How well do first-principles methods describe H-LaBO3 (P21/m)?

Density: calculated: DFT (PBEsol) 5.223 g/cm³; hybrid DFT (HSE06) 5.11 g/cm³; HSE06+D3 5.26 g/cm³; r2SCAN+rVV10 5.18 g/cm³; DFT (PBE) 5.009 g/cm³; DFT (r2SCAN) 5.11 g/cm³; r2SCANh 5.13 g/cm³ | lab: 5.12 g/cm³ (high-temperature monoclinic, X-ray density); 5.06 g/cm³ (high-temperature monoclinic, directly measured density)
Volume: calculated: CHGNet 0.3.0 (machine-learned potential) 13.12 Å³/atom; MACE-MPA-0 (machine-learned potential) 13.27 Å³/atom; PBE+D3 12.87 Å³/atom; DFT (PBEsol) 12.57 Å³/atom; r2SCANh 12.8 Å³/atom; PET-MAD-S 1.6 (machine-learned potential) 12.8 Å³/atom; HSE06+D3 12.49 Å³/atom; r2SCAN+rVV10 12.68 Å³/atom; DFT (PBE) 13.13 Å³/atom; hybrid DFT (HSE06) 12.86 Å³/atom; DFT (r2SCAN) 12.86 Å³/atom; PET-OMAD-S (machine-learned potential) 13.23 Å³/atom | lab: 12.86 Å³/atom (diffraction)